Computed values

compound  symmetry  case  expt.  theory  remark  theoretical band gap [eV]
AlIrLa  -  (010)-oriented slab, ca. 8 Å thick, in the ordered crystal's own setting, outermost Al sites occupied by Ga  -  HSE06  -  0.00
BeGeSb2  I-42d, no. 122  -  -  HISS  -  0.70
beta-silver gallate  -  -  band gap = 2.18 eV (β, cristobalite structure)  LDA  -  0.26
Al3RhRu3Ti  P4mm, no. 99  -  -  PBEsol  -  0.00
Sn2S2SeTe  Pm, no. 6  -  -  HSE12  -  0.65
IrSb2  P21/c  (001) surface, 6.1 Å film  bulk IrSb2 (P21/c): band gap = 0.98 eV (polycrystal, from high-temperature transport measurements)  N12-SX  -  0.00
BiScSe  P4/nmm, no. 129  (1 1 0) surface, 5.4 Å thick layer  -  r²SCAN  -  0.00
ScCo4Sb2  P42/mnm  -  -  HSE06  -  0.00
Sr2CuAsO  P21/m  -  -  DD-r²SCANH  -  1.65
GaY6Te5  C2/m, no. 12  (0 1 0) surface, 6.4 Å thick layer  -  r²SCAN+D3(BJ)-ATM  -  0.00
AlAgSTe  Cc, no. 9  -  -  WC  -  1.46
Zn2ZrSc  -  (010)-oriented slab, approx. thickness: 14 Å, orientation: {110} (parent cubic basis), substitution: Y for outermost Sc  -  HSE06  -  0.00
Sr2P  Fd-3m, no. 227  -  -  r²SCAN+SOC  -  0.00
Y2Ag  P-62m  -  -  HSE06  -  0.00
WCl3Br  Immm, no. 71  -  -  optB86b-vdW  doubtful: the gap is so narrow that the bands may be crossed or inverted  0.14
MoIr5Al4  P4/mmm  (101) surface, 5.7 Å film  -  HSE06  -  0.00